Simulation summary

1. C10H6Cl2N2S2 (#2): PBEsol+D3(BJ) electron band mass 0.81 m0
2. AgNaZnSiTe4 (#82): PBEsol G_Hill 8.55 GPa, Hill-averaged Young's modulus 23.83 GPa, C11 43.29 GPa, C12 33.31 GPa, C13 31.38 GPa
3. Na2Nb2Se3Te (P3m1): PBEsol hole effective mass (harmonic mean over directions) 0.768 m0, G_Hill 39.28 GPa, Hill-averaged Young's modulus 97.52 GPa, C11 128.2 GPa, C12 35.61 GPa
4. NiAs-type IrSn: HSE06 D(E) averaged from about 0.4 eV below to about 0.4 eV above EF 0.303 states/eV per atom
5. Hg2InGa4 (#12): vdW-DF3-opt1 (remark: doubtful: it includes the strain energy of another functional's geometry) E_form 0.04 eV per atom
6. Ag12CuIn3 (#123), -1.2% strain applied along the [110] axis: r2SCAN mean atomic volume 17.7 Å³/atom
7. Co2Cu5Ni5 (#12), under biaxial strain of +0.75% in the (001) plane: r2SCAN mean atomic volume 11.0 Å³/atom
8. SiO2 (C2/m): LDA calculated smallest direct gap 6.214 eV [experiment: SiO2 (P42/mnm): optical gap 8.75 eV (single crystal, 290 K, optical absorption threshold)]
9. MnC18N5H16O4 (#2), +3% strain applied along the [001] axis: r2SCAN+SOC (remark: doubtful) hole effective mass (harmonic mean over directions) 1.444 m0
10. Hf2Pt2S3Se5 (P3m1), at 2 GPa: HSE12s calculated smallest direct gap 1.462 eV
11. Li2BeSnSe4 (#82), external pressure of 1 GPa: PBEsol hole effective mass (harmonic mean over directions) 0.503 m0
12. In6Al2O (#225): r2SCAN calculated bandgap 0.00 eV
13. MgCd2ZnTe4 (R3m), R3m order with 30% unlike pairs: PBEsol electron band mass 0.09 m0
14. Sc3AsS (P21/m): r2SCAN E_form -1.50 eV per atom
15. Rb2Li4UO6 (#164): HSE06 D_calc 4.849 g/cm³, mean nearest-neighbour distance 2.197 Å, cell parameter a 6.086 Å, c lattice constant 5.686 Å, avg. NN distance at the Rb site (3 neighbors) 2.693 Å
16. Si2H6O2S (#63): HSE06+BSE exciton binding energy (lowest direct state) 1.817 eV, E_opt (first bright exciton) 2.946 eV, 589 nm refractive index with excitonic contributions included 1.855
17. LaGa2 (P6/mmm): PET-OMat-S (machine-learned potential) (remark: without LO-TO splitting) highest phonon wavenumber at q = 0 (without LO–TO splitting) 233 cm^-1
18. Ba2SiS4 (#40), lattice fixed to that of Sr2SiS4: r2SCAN electron band mass 0.87 m0
19. Ni5GaP (#123), under biaxial strain of +2% in the (100) plane: LDA calculated bandgap 0.00 eV
20. C4H12Br6O4Ta2 (P-1), at 1.5 GPa: HSE06+D3(BJ) calculated smallest direct gap 3.647 eV
21. Zr6CuSn (#200), +2% strain applied along the [111] axis: PBEsol mean atomic volume 20.5 Å³/atom
22. MnFe4Co4Ni (#99): PBEsol E_form 0.04 eV per atom
23. InGa2BSb4 (#160): r2SCAN E_form 0.07 eV per atom
24. ZrTeS4 (#10): rev-vdW-DF2 E_form -0.87 eV per atom